{"formula": "monoclinic Cr2Ta4N3", "sg": "No. 12", "xc": "DFT (PBEsol)", "average volume per atom [A^3/atom]": 11.9}
{"formula": "monoclinic Sn2HfGeO8", "sg": "No. 8", "xc": "DFT (PBE)", "calculated electronic band gap [eV]": 1.88}
{"formula": "trigonal PbSiCl6", "sg": "No. 149", "case": "+1.5% [11-20]/[0001] shear strain", "xc": "r2SCAN meta-GGA", "remark": "doubtful", "harmonic mean of the directional hole effective masses [m₀]": 2.788}
{"formula": "orthorhombic AgNS2", "sg": "No. 44", "xc": "TPSS", "N(E) within ~0.2 eV of EF [states/eV per atom]": 0.397, "⟨vF⟩ [10⁵ m/s]": 5.090}
{"formula": "hexagonal AlInZn4O7", "sg": "No. 194", "xc": "DFT (PBEsol)", "calculated electronic band gap [eV]": 1.29}
{"formula": "fergusonite LaNbO4", "sg": "C2/c", "case": "+3% biaxial strain in the (001) plane", "xc": "HSE06@PBE", "calculated electronic band gap [eV]": 6.02, "expt.": "LaNbO4 (C2/c): optical gap 4.35 eV (from a fit that allows for excitons, at an unstated temperature, by diffuse reflectance, on a powder)"}
{"formula": "hexagonal GaSe", "sg": "No. 194", "xc": "PBE+D3(BJ)", "remark": "doubtful", "average volume per atom [A^3/atom]": 24.7, "expt.": "GaSe (P-6m2): volume 24.14 Å³/atom (diffraction)"}
{"formula": "tetragonal ordered CaZr0.5Ti0.5O2S", "sg": "No. 107", "case": "with the lattice vectors of Pb2ZrTiO4S2", "xc": "DFT-LDA", "softest optical mode frequency at q = 0 (negative if unstable) [cm⁻¹]": 138.1, "mean electronic dielectric constant ε∞": 5.470}
{"formula": "Ti3Pt3GeSi2", "sg": "P-6", "xc": "WC", "calculated electronic band gap [eV]": 0.00}
{"formula": "stannite GaZn2CuSe4", "xc": "DFT-LDA", "calculated electronic band gap [eV]": 0.54}
{"formula": "rhombohedral PbAs2Se2Te2", "sg": "No. 166", "xc": "DFT-LDA", "modulus of rigidity (Hill average) [GPa]": 28.17, "Hill-averaged Young's modulus [GPa]": 69.76, "second-order elastic constant C11 [GPa]": 106.3, "second-order elastic constant C12 [GPa]": 25.26, "second-order elastic constant C13 [GPa]": 28.86, "second-order elastic constant C33 [GPa]": 47.97}
{"formula": "monoclinic Ge3Si2C3", "sg": "No. 6", "case": "+0.8% biaxial strain parallel to (100)", "xc": "DFT (PBEsol)", "longest C–neighbour distance in the first coordination sphere [angstrom]": 2.047, "relative change in the (100) interplanar spacing [%]": -0.672}
{"formula": "NiAgCu", "sg": "I4mm", "case": "at 3 GPa", "xc": "r2SCAN meta-GGA", "N(E) within ~0.2 eV of EF [states/eV per atom]": 0.578, "⟨vF⟩ [10⁵ m/s]": 4.808}
{"formula": "monoclinic ordered GaTe0.25Se0.5S0.25", "sg": "No. 8", "case": "-2.4% biaxial strain parallel to (001)", "xc": "DFT-LDA", "average volume per atom [A^3/atom]": 21.4}
{"formula": "hexagonal TiCa3CAs2", "sg": "No. 187", "xc": "DFT (PBE)", "remark": "not the ground state", "a-axis lattice constant [angstrom]": 3.810, "unit-cell edge length c [angstrom]": 12.95, "mass per unit volume [g/cm^3]": 3.367, "average nearest-neighbour interatomic distance [angstrom]": 2.629, "shortest Ca–X distance (X in the first shell) [angstrom]": 2.668, "longest Ca–neighbour distance in the first coordination sphere [angstrom]": 2.965}
{"formula": "cubic Ag2O", "xc": "DFT-LDA", "remark": "doubtful: the gap is so narrow that the bands may be crossed or inverted", "calculated minimum direct band gap [eV]": 0.114, "expt.": "band gap 1.2 eV (300 K)"}